We ran DFT (r2SCAN) on CaLaAgSSe2 (space group Cmcm) and found that its mean atomic volume is 25.3 Å^3/atom.
Experiment gives unstrained HgCu2GeS4 (I-42m) a volume of 19.84 Å³/atom (diffraction). When wurtzite-stannite HgCu2GeS4 (+2.25% equibiaxial strain in (010)) is calculated with DFT (r2SCAN), the mean atomic volume is 20.4 Å^3/atom.
We ran PET-OMat-S (machine-learned potential) on tetragonal AlCuMg2Te4 (space group I-42m, tetragonal) and found that its mean atomic volume is 31.1 Å^3/atom.
In experiments on NbO2 (I41/a), the volume is 11.72 Å³/atom (diffraction). We ran HISS on rutile niobium(IV) oxide (space group P42/mnm, tetragonal) and found that its mean atomic volume is 11.5 Å^3/atom.
When unstrained InSc3N (Pm-3m) is measured, the volume is 17.60 Å³/atom (diffraction). We ran PET-OMAD-S (machine-learned potential) on inverse perovskite InSc3N (+2.4% equibiaxial strain in (111)) and found that its mean atomic volume is 17.8 Å^3/atom.
We ran PET-OMat-S (machine-learned potential) on TiPtAl2 (space group P21/m) and found that its mean atomic volume is 15.4 Å^3/atom.
When TiCo3Al2 (space group P4/mmm) is calculated with DFT (r2SCAN) (remark: doubtful), the mean atomic volume is 12.0 Å^3/atom.
We ran DFT (r2SCAN) on orthorhombic As2S2Se (space group Immm, orthorhombic) and found that its mean atomic volume is 21.8 Å^3/atom.
When orthorhombic KCO2H (space group Cmcm, orthorhombic) (-1% equibiaxial strain in (100)) is calculated with hybrid DFT (HSE06), the mean atomic volume is 14.1 Å^3/atom.
When Au2CuIn (space group I-4m2) is calculated with PET-OMAD-S (machine-learned potential), the mean atomic volume is 16.5 Å^3/atom.
When hexagonal Mg2NbZr3C2 (space group P-6m2, hexagonal) is calculated with DFT-PBEsol, the mean atomic volume is 17.8 Å^3/atom.
As measured, VTe2 (C2/m) has a volume of 24.47 Å³/atom (diffraction). When orthorhombic vanadium(IV) telluride (space group Pnnm, orthorhombic) is calculated with PET-OMat-S (machine-learned potential) (remark: not the ground state), the mean atomic volume is 25.1 Å^3/atom.